Computed values

Crystal & Space group & observed & Functional & Volume [Å³ per atom] \\
\hline
Cu2WO4 & Fd-3m & Cu2WO4 (P1): volume 12.58 Å³/atom (diffraction) & GGA-PBEsol & 11.3 \\